Simulation summary

| formula | space group | experimental value | method | volume [Å³/atom] |
|---|---|---|---|---|
| orthorhombic indium monosulfide | - | volume 23.29 Å³/atom (diffraction) | r²SCAN+rVV10 | 24 |
| Mg$_2$Ag | #139 | - | r2SCAN | 19 |
| strontium bromide iodide | #62 | - | vdW-DF3-opt2 | 33 |
| BaYbSbH | #129 | - | r²SCAN+rVV10 | 26 |
| rubidium hexafluoroantimonate | #148 | - | r²SCAN+rVV10 | 15 |
| KZnP | P63/mmc | volume 24.48 Å³/atom (diffraction) | r²SCAN+rVV10 | 24 |
| Rb$_3$Mg(PH$_2$)$_2$(PO$_4$) | #2 | - | r2SCAN | 21 |
| half-Heusler ZrCoBi | - | - | r2SCAN | 20 |
| Ni$_2$ZnSi$_2$ | #164 | - | r2SCAN | 12 |
| ZrTiSb | I4/mmm | - | r2SCAN | 21 |
| Y$_2$O$_2$(SeO$_3$) | #62 | - | r²SCAN+rVV10 | 15 |
| zinc thioaluminate | #227 | volume 17.88 Å³/atom (diffraction) | r²SCAN+rVV10 | 18 |
| D022 niobium trialuminide | - | - | r2SCAN | 16 |
| smithsonite (zinc carbonate) | - | volume 9.39 Å³/atom (diffraction) | r²SCAN+rVV10 | 9 |
| LiZrTe$_2$ | #164 | - | r²SCAN+rVV10 | 25 |
| Li$_2$Ir | #191 | - | PBE | 13 |
| olivine-type LiInSiO$_4$ | - | volume 11.02 Å³/atom (293 K, diffraction) | r2SCAN | 11 |
| K$_3$Cu$_3$Se$_2$S | #59 | - | r²SCAN+rVV10 | 24 |
| full-Heusler Cu$_2$MnIn | - | volume 14.80 Å³/atom (diffraction) | r2SCAN | 15 |
| YZrSi2 | P21/m | - | r2SCAN | 20 |
| AgSe$_3$I | #53 | volume 28.29 Å³/atom (diffraction) | r²SCAN+rVV10 | 28 |
| LaZrSn | #129 | - | PBE | 29 |
| MnHfN$_2$ | #13 | - | r2SCAN | 11 |
| SiSb | #194 | - | r2SCAN | 30 |
| CsInS$_3$ | #14 | - | r²SCAN+rVV10 | 31 |
| Ni2B | I4/mcm | volume 8.82 Å³/atom (diffraction) | r2SCAN | 9 |
| UPtAl | P-62m | - | r2SCAN | 20 |
| CdAl2PoTe3 | P3m1 | - | HSE06+D3 | 31 |
| RhSbTe | P213 | - | r2SCAN | 22 |
| ThCr2Si2-type SmNi₂As₂ | - | - | r2SCAN | 16 |
| IrPdCuSn | F-43m | - | PBE | 16 |
| MgZrTeO$_6$ | #150 | - | r2SCAN | 12 |